Benchmark for UTeS (Pnma)

### Net moment
| source | value | notes |
|---|---|---|
| r2SCAN | 0 μB/atom | calculated |
| measured | 0.23 μB | saturation moment per atom, PbCl2 type |
| measured | 0.54 μB/atom | at 5 K, by magnetisation measurements, on a single crystal |
| measured | 0.5167 μB | saturation moment per atom, magnetisation |